DFT results

ordered HfS1.2Se0.8 (Cm), biaxial ε∥ = -2%, (001) plane | PBE+D3(BJ) | lattice constant a: 30.89 Å | lattice constant b: 3.577 Å | lattice constant c: 5.971 Å | density: 7.051 g/cm³ | mean distance to the nearest neighbour: 2.552 Å | shortest distance from Hf to its first shell of neighbours: 2.515 Å
B2 NiGa (Pm-3m) | DFT-PBE | lattice constant a: 2.920 Å | density: 8.567 g/cm³ | mean distance to the nearest neighbour: 2.529 Å; vs experimental value: a = 2.87 Å (B2)
NaMnP (P4/nmm) | DFT-PBEsol | lattice constant a: 3.707 Å | lattice constant c: 7.025 Å | density: 3.746 g/cm³ | mean distance to the nearest neighbour: 2.471 Å | shortest distance from Na to its first shell of neighbours: 2.877 Å | longest distance from Na to its first shell of neighbours: 3.322 Å; vs experimental value: NaMnP (Cu2Sb type, P4/nmm): density 3.13 g/cm³ (measured density)
La2NiSnO6 (P4/mmm), under 6 GPa | DFT-PBEsol | lattice constant a: 3.909 Å | lattice constant c: 7.894 Å | density: 7.586 g/cm³ | mean distance to the nearest neighbour: 2.077 Å
SnGe2Se3 (P4/mmm) | DFT (r2SCAN) | lattice constant a: 4.079 Å | lattice constant c: 17.29 Å | density: 5.782 g/cm³ | mean distance to the nearest neighbour: 2.820 Å
CSi2 (C2/m) | DFT-PBE | lattice constant a: 11.28 Å | lattice constant b: 3.232 Å | lattice constant c: 4.891 Å | density: 2.817 g/cm³ | mean distance to the nearest neighbour: 1.819 Å | β of the conventional cell: 115.7 °
AuSbSSe (R3m), under 2 GPa | DFT-PBEsol | lattice constant a: 4.014 Å | lattice constant c: 22.88 Å | density: 6.707 g/cm³ | mean distance to the nearest neighbour: 2.391 Å | shortest distance from Se to its first shell of neighbours: 2.368 Å | longest distance from Se to its first shell of neighbours: 2.368 Å
TaNbMo2 (P2/m) | DFT-PBEsol | lattice constant a: 2.794 Å | lattice constant b: 4.456 Å | lattice constant c: 5.314 Å | density: 11.85 g/cm³ | mean distance to the nearest neighbour: 2.741 Å | β of the conventional cell: 99.45 °
ordered ZnSe0.5Te0.5 (P3m1) | DFT (LDA) | lattice constant a: 4.084 Å | lattice constant c: 6.720 Å | density: 5.772 g/cm³ | mean distance to the nearest neighbour: 2.460 Å
ordered W0.25Mo0.75SSe (Cm) | PBE+D3(BJ) | lattice constant a: 25.51 Å | lattice constant b: 3.216 Å | lattice constant c: 5.560 Å | density: 6.812 g/cm³ | mean distance to the nearest neighbour: 2.440 Å | β of the conventional cell: 101.8 °
ScBiO3 (R3c) | DFT-PBEsol | lattice constant a: 5.718 Å | lattice constant c: 14.32 Å | density: 7.421 g/cm³ | mean distance to the nearest neighbour: 2.106 Å
Nb5N6 (P63/mcm), biaxial ε∥ = +3%, (0001) plane | DFT (r2SCAN) | lattice constant a: 5.365 Å | lattice constant c: 10.22 Å | density: 7.149 g/cm³ | mean distance to the nearest neighbour: 2.170 Å | shortest distance from N to its first shell of neighbours: 2.152 Å | longest distance from N to its first shell of neighbours: 2.223 Å; vs experimental value: unstrained Nb5N6 (P63/mcm): a = 5.193, c = 10.38 Å (diffraction)